Simulation summary

HfSiC2 [P3m1], (11-20) surface, 4.9 Å film
functional: DFT (PBEsol)
work function: 3.66 eV

IrNiGaBi [Pmn21], (100) surface, 7.8 Å film
functional: r2SCAN meta-GGA
work function: 4.33 eV

ThReB4(010) slab [Cmmm], 9.5 Å thin film
functional: DFT (PBEsol)
work function: 3.16 eV

NbS2 [P6_3/mmc], sheet, 2 ML
functional: DFT-LDA
work function: 6.38 eV

LaCuAl3, (100) film, about 8 Å thick, with Ni for the outermost Cu
functional: r2SCAN+rVV10
work function: 3.96 eV

Sb2Se3, As on the Se site (As_Se) (site 2 of 3) in a sheet, 16.7% As doping
functional: DFT-LDA
remark: doubtful
work function: 4.95 eV

RuTi, (110) film, around 9 angstroms thick, outermost titanium swapped out for aluminum
functional: DFT (PBE)
work function: 4.59 eV

TlGaSeTe [R3m], sheet, 1-layer
functional: PBE+D3(BJ)
work function: 4.53 eV

ordered NbW0.5Mo0.5(010) slab [Cmm2], 4.6 Å thin film
functional: DFT (PBEsol)
work function: 4.19 eV

VCoNiSi3(11-20) slab [R3m], 5.7 Å thin film
functional: PW91
work function: 4.48 eV

HfSTe, neutral missing Te atom (v_Te) in a sheet, supercell of 36 atoms at an in-plane biaxial strain of +2%
functional: DFT (PBE)
remark: doubtful
work function: 4.46 eV

TaGeSi(0001) slab [P3_212], 11.2 Å thin film
functional: r2SCAN meta-GGA
work function: 4.32 eV

FeAsS [P21/c], (100) surface, 5.2 Å film
functional: DFT (PBE)
remark: doubtful
work function: 4.68 eV

TaWN2(11-20) slab [P3m1], 9.1 Å thin film
functional: DFT (PBEsol)
work function: 4.25 eV

hcp Gd [P63/mmc], (0001) surface, 5.8 Å film
functional: r2SCAN meta-GGA
work function: 3.60 eV
experiment: work function 3.3 eV ((0001) face, 295 K, angle-resolved photoemission with synchrotron radiation)

MoReS4 [Pm], sheet, 1 layer
functional: LDA+SOC
work function: 4.79 eV

ZrTiSi2 [Pmn21], (100) surface, 7.4 Å film
functional: DFT (PBEsol)
work function: 3.78 eV

orthorhombic PtSi(100) slab, 5.6 Å thin film
functional: optB88-vdW
work function: 5.19 eV
experiment: PtSi (Pnma): work function 4.97 eV

Ru2Al3(001) slab [I4/mmm], 21.5 Å thin film
functional: DFT (PBEsol)
work function: 3.35 eV

lacunar spinel GaTa4Se8(001) slab, 5.2 Å thin film
functional: DFT (PBE)
work function: 4.66 eV

fcc Ca(110) slab, 5.9 Å thin film
functional: r2SCAN meta-GGA
work function: 2.83 eV
experiment: Ca (Fm-3m): work function 2.9 eV (photoelectric, photocathode table)

TiS2 [P-3m1], sheet, 4 ML
functional: PBE+D3(BJ)
work function: 5.83 eV

Si4C(11-20) slab [R3m], 5.2 Å thin film
functional: DFT (PBEsol)
work function: 4.72 eV

Ga(001) slab [Cmce], 11.2 Å thin film
functional: rSCAN
work function: 4.24 eV
experiment: Ga (Cmce): work function 4.32 eV (polycrystal, photoelectric effect)